At the DFT (PBEsol) level, an atomically thin sheet of tungsten(IV) sulfide (WS2) (-1% biaxial strain in its plane) shows a calculated smallest direct gap of 2.093 eV. According to DFT (PBEsol), NaAu3ZrTe4 (space group P-42m) (-3.6% biaxial strain in the (100) plane, other dimensions held) has a calculated smallest direct gap of 0.833 eV. At the r²SCAN+D3(BJ) level, C3BrN (space group No. 11) (at 2 GPa) shows a calculated smallest direct gap of 3.485 eV. According to DFT (r2SCAN), Cu2SO3 (space group P21/c) has a calculated smallest direct gap of 2.001 eV. At the DD-r²SCANH level, tellurium(IV) oxide (TeO2) (space group No. 15) (+3% shear strain between [100] and [010]) shows a calculated smallest direct gap of 5.580 eV. As measured, unstrained TeO2 (alpha-TeO2 (paratellurite), P41212) has a smallest direct gap of 3.79 eV (powder, diffuse reflectance spectroscopy). According to DFT (PBEsol), Sr2CaO2I2 (space group C2/m) has a calculated smallest direct gap of 3.064 eV. At the DD-RSH-CAM level, Ba2PbWO6 (space group No. 12) shows a calculated smallest direct gap of 3.383 eV. According to HSE06+D3, beta-InSe (space group P63/mmc) (+1.12% shear strain between [11-20] and [1-100]) has a calculated smallest direct gap of 1.268 eV, an energy relative to the unstrained cell of 0.275 meV/atom and a shear stress of 0.261 GPa. When unstrained InSe (P63/mmc) is measured, the band gap is 1.34 eV (single crystal, 17 K, optical absorption edge). At the B3LYP level, Sr3MoO6 (space group No. 12) shows a calculated smallest direct gap of 4.222 eV. At the hybrid DFT (HSE06) level, Cs3KAg2Sb2 (space group No. 6) shows a calculated smallest direct gap of 1.638 eV, a hole mass (harmonic mean over directions) of 1.871 m_e, a shear modulus (Hill average) of 6.05 GPa, a Young's modulus (Hill average) of 15.99 GPa, a Poisson's ratio (Hill average) of 0.320 and a longitudinal speed of sound in a polycrystal of 2.253 km/s. According to hybrid DFT (HSE06), Hf2TiSiO8 (space group No. 35) (-3% biaxial strain in the (001) plane, other dimensions held) has a calculated smallest direct gap of 3.930 eV. According to hybrid DFT (HSE06), MgGa2Te4 (space group No. 40) has a calculated smallest direct gap of 0.980 eV.